formula; space group; system; theory; remark; result; experiment
TaTiKO₅; Pnma; -; r2SCAN; -; max. principal κ_L (300 K, BTE, r2SCAN) 4.30 W/(m K); -
chalcopyrite GaAlAs2; I-42d; temperature: 300; r2SCAN; -; "max. principal κ_L (300 K, BTE, r2SCAN) 40.41 W/(m K); mean κ_lat at 300 K with no phonon–isotope scattering (r2SCAN phonon BTE) 40.93 W/(m K); fractional four-phonon contribution to the inverse lifetime of heat-carrying phonons at 300 K from Boltzmann transport theory at the r2SCAN level 9.0 %; MFP below which phonons contribute 50% of κ_lat at 300 K (r²SCAN, BTE) 404.0 nm; lattice contribution to the thermal conductivity along a at 300 K (Boltzmann transport, r2SCAN functional) 40.41 W/(m K); b-axis κ_l at T = 300 K obtained by solving the BTE with the r²SCAN functional 40.41 W/(m K)"; Al0.5Ga0.5As (alloy, F-43m): thermal conductivity 11 W/(m K) (alloy)
Cs₂Si₂O₃Se₂; P4̄3m; temperature: 300; r2SCAN; -; "max. principal κ_L (300 K, BTE, r2SCAN) 0.42 W/(m K); mean κ_lat at 300 K with no phonon–isotope scattering (r2SCAN phonon BTE) 0.43 W/(m K); fractional four-phonon contribution to the inverse lifetime of heat-carrying phonons at 300 K from Boltzmann transport theory at the r2SCAN level 27.0 %; MFP below which phonons contribute 50% of κ_lat at 300 K (r²SCAN, BTE) 12.6 nm; lattice contribution to the thermal conductivity along a at 300 K (Boltzmann transport, r2SCAN functional) 0.42 W/(m K); b-axis κ_l at T = 300 K obtained by solving the BTE with the r²SCAN functional 0.42 W/(m K)"; -
InAsS₄; I4̄; -; r2SCAN+rVV10; -; max. principal κ_L (300 K, BTE, r2SCAN) 3.37 W/(m K); -
Sn₂PbGeTe₄; Pm; -; r2SCAN+rVV10; -; max. principal κ_L (300 K, BTE, r2SCAN) 1.61 W/(m K); -
Sn₂HfPb₄TeO₁₃; P2₁; temperature: 300; r2SCAN; -; "max. principal κ_L (300 K, BTE, r2SCAN) 0.91 W/(m K); mean κ_lat at 300 K with no phonon–isotope scattering (r2SCAN phonon BTE) 0.86 W/(m K); fractional four-phonon contribution to the inverse lifetime of heat-carrying phonons at 300 K from Boltzmann transport theory at the r2SCAN level 14.0 %; MFP below which phonons contribute 50% of κ_lat at 300 K (r²SCAN, BTE) 0.8 nm; lattice contribution to the thermal conductivity along a at 300 K (Boltzmann transport, r2SCAN functional) 0.81 W/(m K); b-axis κ_l at T = 300 K obtained by solving the BTE with the r²SCAN functional 0.86 W/(m K)"; -
Au₂PdSi₂Se₆; Pbam; temperature: 300; r2SCAN+rVV10; -; "max. principal κ_L (300 K, BTE, r2SCAN) 3.55 W/(m K); mean κ_lat at 300 K with no phonon–isotope scattering (r2SCAN phonon BTE) 2.13 W/(m K); fractional four-phonon contribution to the inverse lifetime of heat-carrying phonons at 300 K from Boltzmann transport theory at the r2SCAN level 16.4 %; MFP below which phonons contribute 50% of κ_lat at 300 K (r²SCAN, BTE) 18.5 nm; lattice contribution to the thermal conductivity along a at 300 K (Boltzmann transport, r2SCAN functional) 0.81 W/(m K); b-axis κ_l at T = 300 K obtained by solving the BTE with the r²SCAN functional 1.83 W/(m K)"; -
Be₇ZnCd₂Te₁₀; P4̄m2; temperature: 300; r2SCAN+rVV10; -; "max. principal κ_L (300 K, BTE, r2SCAN) 10.64 W/(m K); mean κ_lat at 300 K with no phonon–isotope scattering (r2SCAN phonon BTE) 9.12 W/(m K); fractional four-phonon contribution to the inverse lifetime of heat-carrying phonons at 300 K from Boltzmann transport theory at the r2SCAN level 12.0 %; MFP below which phonons contribute 50% of κ_lat at 300 K (r²SCAN, BTE) 45.0 nm; lattice contribution to the thermal conductivity along a at 300 K (Boltzmann transport, r2SCAN functional) 10.64 W/(m K); b-axis κ_l at T = 300 K obtained by solving the BTE with the r²SCAN functional 10.64 W/(m K)"; -
Al₃Si₉O₃N₁₃; P6₃/m; temperature: 300, grain: 20; r2SCAN; -; "max. principal κ_L (300 K, BTE, r2SCAN) 137.85 W/(m K); mean κ_lat at 300 K with no phonon–isotope scattering (r2SCAN phonon BTE) 68.79 W/(m K); fractional four-phonon contribution to the inverse lifetime of heat-carrying phonons at 300 K from Boltzmann transport theory at the r2SCAN level 2.4 %; MFP below which phonons contribute 50% of κ_lat at 300 K (r²SCAN, BTE) 86.5 nm; lattice contribution to the thermal conductivity along a at 300 K (Boltzmann transport, r2SCAN functional) 32.06 W/(m K); b-axis κ_l at T = 300 K obtained by solving the BTE with the r²SCAN functional 32.06 W/(m K)"; -
InSbTe; Pnma; temperature: 300; r2SCAN+rVV10; -; "max. principal κ_L (300 K, BTE, r2SCAN) 6.03 W/(m K); mean κ_lat at 300 K with no phonon–isotope scattering (r2SCAN phonon BTE) 3.12 W/(m K); fractional four-phonon contribution to the inverse lifetime of heat-carrying phonons at 300 K from Boltzmann transport theory at the r2SCAN level 11.0 %; MFP below which phonons contribute 50% of κ_lat at 300 K (r²SCAN, BTE) 41.3 nm; lattice contribution to the thermal conductivity along a at 300 K (Boltzmann transport, r2SCAN functional) 2.49 W/(m K); b-axis κ_l at T = 300 K obtained by solving the BTE with the r²SCAN functional 6.03 W/(m K)"; -
SnGaZnAs₃; P2₁; -; r2SCAN+rVV10; -; max. principal κ_L (300 K, BTE, r2SCAN) 17.00 W/(m K); -
HT-CoLiO₂; -; temperature: 300; r2SCAN; -; "max. principal κ_L (300 K, BTE, r2SCAN) 40.34 W/(m K); mean κ_lat at 300 K with no phonon–isotope scattering (r2SCAN phonon BTE) 30.08 W/(m K); fractional four-phonon contribution to the inverse lifetime of heat-carrying phonons at 300 K from Boltzmann transport theory at the r2SCAN level 15.0 %; MFP below which phonons contribute 50% of κ_lat at 300 K (r²SCAN, BTE) 28.4 nm; lattice contribution to the thermal conductivity along a at 300 K (Boltzmann transport, r2SCAN functional) 40.34 W/(m K); b-axis κ_l at T = 300 K obtained by solving the BTE with the r²SCAN functional 40.34 W/(m K)"; thermal conductivity 4 W/(m K) (polycrystal, 280 K, steady-state)
Ni₂HfCaSb₂; I4̄2d; temperature: 300; r2SCAN; -; "max. principal κ_L (300 K, BTE, r2SCAN) 4.51 W/(m K); mean κ_lat at 300 K with no phonon–isotope scattering (r2SCAN phonon BTE) 4.54 W/(m K); fractional four-phonon contribution to the inverse lifetime of heat-carrying phonons at 300 K from Boltzmann transport theory at the r2SCAN level 4.0 %; MFP below which phonons contribute 50% of κ_lat at 300 K (r²SCAN, BTE) 31.3 nm; lattice contribution to the thermal conductivity along a at 300 K (Boltzmann transport, r2SCAN functional) 4.51 W/(m K); b-axis κ_l at T = 300 K obtained by solving the BTE with the r²SCAN functional 4.51 W/(m K)"; -
Al₂ZnSiN₄; I4̄2m; temperature: 300, grain: 20; r2SCAN; -; "max. principal κ_L (300 K, BTE, r2SCAN) 72.41 W/(m K); mean κ_lat at 300 K with no phonon–isotope scattering (r2SCAN phonon BTE) 74.38 W/(m K); fractional four-phonon contribution to the inverse lifetime of heat-carrying phonons at 300 K from Boltzmann transport theory at the r2SCAN level 2.1 %; MFP below which phonons contribute 50% of κ_lat at 300 K (r²SCAN, BTE) 351.1 nm; lattice contribution to the thermal conductivity along a at 300 K (Boltzmann transport, r2SCAN functional) 69.83 W/(m K); b-axis κ_l at T = 300 K obtained by solving the BTE with the r²SCAN functional 69.83 W/(m K)"; -
InLa₃Po₆; Cmc2₁; temperature: 300; r2SCAN; -; "max. principal κ_L (300 K, BTE, r2SCAN) 1.06 W/(m K); mean κ_lat at 300 K with no phonon–isotope scattering (r2SCAN phonon BTE) 0.98 W/(m K); fractional four-phonon contribution to the inverse lifetime of heat-carrying phonons at 300 K from Boltzmann transport theory at the r2SCAN level 7.5 %; MFP below which phonons contribute 50% of κ_lat at 300 K (r²SCAN, BTE) 55.0 nm; lattice contribution to the thermal conductivity along a at 300 K (Boltzmann transport, r2SCAN functional) 1.06 W/(m K); b-axis κ_l at T = 300 K obtained by solving the BTE with the r²SCAN functional 0.90 W/(m K)"; -
ScAuO₂; R3̄m; temperature: 300; r2SCAN; -; "max. principal κ_L (300 K, BTE, r2SCAN) 22.42 W/(m K); mean κ_lat at 300 K with no phonon–isotope scattering (r2SCAN phonon BTE) 17.84 W/(m K); fractional four-phonon contribution to the inverse lifetime of heat-carrying phonons at 300 K from Boltzmann transport theory at the r2SCAN level 13.2 %; MFP below which phonons contribute 50% of κ_lat at 300 K (r²SCAN, BTE) 44.5 nm; lattice contribution to the thermal conductivity along a at 300 K (Boltzmann transport, r2SCAN functional) 15.53 W/(m K); b-axis κ_l at T = 300 K obtained by solving the BTE with the r²SCAN functional 15.53 W/(m K)"; -
Ca₃SiO; Pnma; -; r2SCAN; -; max. principal κ_L (300 K, BTE, r2SCAN) 3.62 W/(m K); -
InZnPS; R3m; temperature: 300; r2SCAN+rVV10; -; "max. principal κ_L (300 K, BTE, r2SCAN) 16.81 W/(m K); mean κ_lat at 300 K with no phonon–isotope scattering (r2SCAN phonon BTE) 15.68 W/(m K); fractional four-phonon contribution to the inverse lifetime of heat-carrying phonons at 300 K from Boltzmann transport theory at the r2SCAN level 17.0 %; MFP below which phonons contribute 50% of κ_lat at 300 K (r²SCAN, BTE) 183.2 nm; lattice contribution to the thermal conductivity along a at 300 K (Boltzmann transport, r2SCAN functional) 14.73 W/(m K); b-axis κ_l at T = 300 K obtained by solving the BTE with the r²SCAN functional 14.73 W/(m K)"; -
LaBO3; Pnma; temperature: 300; r2SCAN; -; "max. principal κ_L (300 K, BTE, r2SCAN) 4.34 W/(m K); mean κ_lat at 300 K with no phonon–isotope scattering (r2SCAN phonon BTE) 4.57 W/(m K); fractional four-phonon contribution to the inverse lifetime of heat-carrying phonons at 300 K from Boltzmann transport theory at the r2SCAN level 6.0 %; MFP below which phonons contribute 50% of κ_lat at 300 K (r²SCAN, BTE) 17.1 nm; lattice contribution to the thermal conductivity along a at 300 K (Boltzmann transport, r2SCAN functional) 4.16 W/(m K); b-axis κ_l at T = 300 K obtained by solving the BTE with the r²SCAN functional 4.04 W/(m K)"; -
Cr₃Cs₂Te₄; C2/c; temperature: 300; r2SCAN; without scattering by spins; "max. principal κ_L (300 K, BTE, r2SCAN) 0.68 W/(m K); mean κ_lat at 300 K with no phonon–isotope scattering (r2SCAN phonon BTE) 0.51 W/(m K); lattice contribution to the thermal conductivity along a at 300 K (Boltzmann transport, r2SCAN functional) 0.62 W/(m K); b-axis κ_l at T = 300 K obtained by solving the BTE with the r²SCAN functional 0.68 W/(m K); lattice thermal conductivity κ_L in the c direction at 300 K from the phonon BTE with the r2SCAN functional 0.26 W/(m K)"; -
Ta₂Ca₂O₇; P2₁; temperature: 300; r2SCAN; -; "max. principal κ_L (300 K, BTE, r2SCAN) 3.08 W/(m K); mean κ_lat at 300 K with no phonon–isotope scattering (r2SCAN phonon BTE) 2.41 W/(m K); fractional four-phonon contribution to the inverse lifetime of heat-carrying phonons at 300 K from Boltzmann transport theory at the r2SCAN level 5.5 %; MFP below which phonons contribute 50% of κ_lat at 300 K (r²SCAN, BTE) 18.8 nm; lattice contribution to the thermal conductivity along a at 300 K (Boltzmann transport, r2SCAN functional) 3.08 W/(m K); b-axis κ_l at T = 300 K obtained by solving the BTE with the r²SCAN functional 2.43 W/(m K)"; -
NaCu3Hf2O6; C2/m; temperature: 300; r2SCAN; -; "max. principal κ_L (300 K, BTE, r2SCAN) 10.12 W/(m K); mean κ_lat at 300 K with no phonon–isotope scattering (r2SCAN phonon BTE) 7.01 W/(m K); fractional four-phonon contribution to the inverse lifetime of heat-carrying phonons at 300 K from Boltzmann transport theory at the r2SCAN level 20.7 %; MFP below which phonons contribute 50% of κ_lat at 300 K (r²SCAN, BTE) 80.3 nm; lattice contribution to the thermal conductivity along a at 300 K (Boltzmann transport, r2SCAN functional) 5.58 W/(m K); b-axis κ_l at T = 300 K obtained by solving the BTE with the r²SCAN functional 5.21 W/(m K)"; -
Lu₃GdO₆; R3; temperature: 300; r2SCAN; without scattering by spins; "max. principal κ_L (300 K, BTE, r2SCAN) 11.83 W/(m K); mean κ_lat at 300 K with no phonon–isotope scattering (r2SCAN phonon BTE) 11.50 W/(m K); lattice contribution to the thermal conductivity along a at 300 K (Boltzmann transport, r2SCAN functional) 11.83 W/(m K); b-axis κ_l at T = 300 K obtained by solving the BTE with the r²SCAN functional 11.83 W/(m K); lattice thermal conductivity κ_L in the c direction at 300 K from the phonon BTE with the r2SCAN functional 10.78 W/(m K)"; -
ZnB2O4; I-4; temperature: 300; r2SCAN; -; "max. principal κ_L (300 K, BTE, r2SCAN) 29.08 W/(m K); mean κ_lat at 300 K with no phonon–isotope scattering (r2SCAN phonon BTE) 29.80 W/(m K); fractional four-phonon contribution to the inverse lifetime of heat-carrying phonons at 300 K from Boltzmann transport theory at the r2SCAN level 3.8 %; MFP below which phonons contribute 50% of κ_lat at 300 K (r²SCAN, BTE) 222.6 nm; lattice contribution to the thermal conductivity along a at 300 K (Boltzmann transport, r2SCAN functional) 28.22 W/(m K); b-axis κ_l at T = 300 K obtained by solving the BTE with the r²SCAN functional 28.22 W/(m K)"; -